Computed values

Ti₅Pd in Cmmm by MACE-MPA-0 (machine-learned potential) (remark: without LO-TO splitting) -> highest zone-center phonon 212 cm-1
Ni₃In in Pm3̄m, -1% [110] uniaxial strain by MACE-MPA-0 (machine-learned potential) (remark: without LO-TO splitting) -> highest zone-center phonon 236 cm-1
1T-niobium ditelluride, +2.25% [112̄0] uniaxial strain by r2SCAN+D3(BJ) (remark: without LO-TO splitting) -> highest zone-center phonon 260 cm-1 [measured: unstrained NbTe2 (monoclinic distorted 1T, C2/m): highest zone-centre phonon 254.1 cm⁻¹ (Raman spectroscopy)]
Y₃CoAl₃Si₂ in P6̄2m by HSE06 (remark: without LO-TO splitting) -> highest zone-center phonon 337 cm-1
BaLiCuSi in R3m by PBEsol (remark: without LO-TO splitting) -> highest zone-center phonon 436 cm-1
CaCd3O4 in Pmmm by PBEsol (remark: without LO-TO splitting) -> highest zone-center phonon 432 cm-1
K3Ta2BiO9 in P-3m1, +2.25% biaxial strain in the (0001) plane by HISS (remark: without LO-TO splitting) -> highest zone-center phonon 888 cm-1
In3AlS6 in R3 by MACE-MPA-0 (machine-learned potential) (remark: without LO-TO splitting) -> highest zone-center phonon 322 cm-1
SrAgPdGe₂ in I4̄m2 by PBEsol (remark: without LO-TO splitting) -> highest zone-center phonon 211 cm-1
InSb₃STe₅ in Pm by MACE-MPA-0+D3(BJ) (machine-learned potential) (remark: without LO-TO splitting) -> highest zone-center phonon 177 cm-1
barium orthogermanate in I4/mmm, +2% [001] uniaxial strain by HSE06 (remark: without LO-TO splitting) -> highest zone-center phonon 528 cm-1
zinc silicate phase III by r2SCAN (remark: without LO-TO splitting) -> highest zone-center phonon 1027 cm-1
MgSc₃C in Pm3̄m by PBEsol (remark: without LO-TO splitting) -> highest zone-center phonon 360 cm-1
Rh₂Ni₂Mg₃In in Fmmm, +3% biaxial strain in (100), no Poisson relaxation by r2SCAN (remark: without LO-TO splitting) -> highest zone-center phonon 303 cm-1
ordered TiS₀.₅Se₁.₅ in Pm, +3% [100] uniaxial strain by r2SCAN+D3(BJ) (remark: without LO-TO splitting) -> highest zone-center phonon 354 cm-1
Zn2STe in R3m, +5.4% shear strain between [0001] and [1-100] by Stillinger-Weber (force field) (remark: without LO-TO splitting) -> highest zone-center phonon 452 cm-1
HfVAl₆ in P4/mmm by PET-MAD-S 1.6 (machine-learned potential) (remark: without LO-TO splitting) -> highest zone-center phonon 359 cm-1
CaBi₂O₄ in C2/m by r2SCAN (remark: without LO-TO splitting) -> highest zone-center phonon 517 cm-1
TiCoCuIn in F4̄3m by PET-OMat-S (machine-learned potential) (remark: without LO-TO splitting) -> highest zone-center phonon 219 cm-1
D022 TaPd₃, +3% biaxial strain in (001), no Poisson relaxation by HSE06 (remark: without LO-TO splitting) -> highest zone-center phonon 187 cm-1
CaLaInSn in F4̄3m by PET-OMat-S (machine-learned potential) (remark: without LO-TO splitting) -> highest zone-center phonon 152 cm-1
CaInSiH in P3m1, keeping the CaInGeH lattice by PET-MAD-S 1.6 (machine-learned potential) (remark: without LO-TO splitting) -> highest zone-center phonon 1151 cm-1
Hf₂Zr₂CN₃ in P4/mmm by SevenNet-0 (machine-learned potential) (remark: without LO-TO splitting) -> highest zone-center phonon 518 cm-1
Ca2SnI6 in C2/m by r2SCAN+rVV10 (remark: without LO-TO splitting) -> highest zone-center phonon 205 cm-1